K3LuH2F4 [C2/m], keeping the K3ScH2F4 lattice / r²SCAN+rVV10 / computed Eg: 4.84 eV
IrTe6Br3 [R-3c], +1.5% uniaxial strain parallel to [0001] / LDA / computed Eg: 0.90 eV
titanium tantalum chromium carbide (Ti4TaCrC4) [P3m1] / HSE / computed Eg: 0.00 eV
TbHO2 [P21/m] / GGA-PBEsol (remark: doubtful: the gap is so narrow that the bands may be crossed or inverted) / computed Eg: 0.08 eV
SrRuO3 [P63/mmc] / r²SCAN / computed Eg: 0.00 eV [experiment: SrRuO3 (Pnma): band gap = 0 eV (a metal, no gap)]
manganese zirconium oxide (MnZr3O8) [R-3m] / HSE / computed Eg: 2.24 eV
Pb2GeS3 [Amm2], keeping the Pb2SnS3 lattice / GGA-PBEsol / computed Eg: 0.88 eV
TaSi2 [Cmcm], on the lattice of ZrSi2 / HSE12s+SOC / computed Eg: 0.00 eV [experiment: unstrained TaSi2 (P6422): band gap = 0 eV (a metal, no gap)]
vanadium iridium nickel silicide (V2IrNi2Si4) [P3m1], -2% uniaxial strain parallel to [0001] / vdW-DF-C09 / computed Eg: 0.00 eV
delafossite PdCoO2, +1.5% shear, axes [1-100] and [0001] / HSE / computed Eg: 0.00 eV [experiment: unstrained PdCoO2 (delafossite, R-3m): band gap = 0 eV (metallic, no gap)]
lithium zirconium sulfide (Li4ZrS4) [I-42m] / HSE / computed Eg: 3.85 eV
Ti-Co compound Ti5Co2 [C2/c], +1% uniaxial strain parallel to [010] / HSE / computed Eg: 0.00 eV
V-Mo-Ni compound VMoNi8 [P4/m], -0.8% uniaxial strain parallel to [100] / r²SCAN+SOC / computed Eg: 0.00 eV
calcium lithium arsenide (CaLi4As2) [R-3m] / HSE / computed Eg: 1.56 eV
W2CrSe4Te2 [P3m1], at 6 GPa / evGW0@r²SCAN / computed Eg: 0.61 eV
Sc2S2Te [Immm], under biaxial strain of +3% in the (001) plane, other dimensions fixed / HSE / computed Eg: 1.90 eV
ordered Mg0.5Cd0.5Zn2Rh4Ge [I4/mmm] / HISS / computed Eg: 0.00 eV
C4Br2F6Te [C2/c] / r²SCAN+D3(BJ) / computed Eg: 2.81 eV
americium dioxide (AmO2) [I41/amd] / GGA-PBEsol (remark: doubtful) / computed Eg: 0.00 eV
TaNbAu8Ag2 [P4/mmm] / r²SCAN-L / computed Eg: 0.00 eV
Co-Rh-Al compound Co2RhAl4 [R-3m] / N12 / computed Eg: 0.00 eV
Hg2Cd4S3Se3 [P3m1] / GW (G₀W₀@r²SCAN) / computed Eg: 0.79 eV
copper strontium selenide (Cu2SrSe2) [P-3m1] / HSE / computed Eg: 1.66 eV
cobalt phosphoselenide (CoPSe) [P21/c] / HSEsol / computed Eg: 0.85 eV
BeSe [P63/mmc], at 6 GPa / HSE / computed Eg: 1.01 eV [experiment: BeSe (F-43m) at ambient pressure: band gap = 4.2 eV]
cesium lanthanum cadmium telluride (CsLaCdTe3) [Cmcm], -0.75% uniaxial strain parallel to [100] / B3LYP / computed Eg: 2.85 eV
Ru-Co-Pt-Ni compound Ru2CoPtNi2 [P4mm], keeping the Fe2CoPtNi2 lattice / HSE / computed Eg: 0.00 eV
niobium (Nb) [Fd-3m] / GW (G₀W₀@PBEsol) / computed Eg: 0.00 eV [experiment: Nb (phase not stated): band gap = 0 eV (a metal, no gap)]
CsPbBr3 [P4/mbm] / HSE / computed Eg: 2.52 eV
strontium bismuth sulfide (Sr2Bi2S7) [Imma] / r²SCAN / computed Eg: 0.00 eV
Zr-Fe-Zn compound Zr2FeZn3 [P63/mmc] / LDA / computed Eg: 0.00 eV
KC2N2I [C2/m], ε = +2% along [010], all other strain components zero / DD-RSH-CAM / computed Eg: 7.97 eV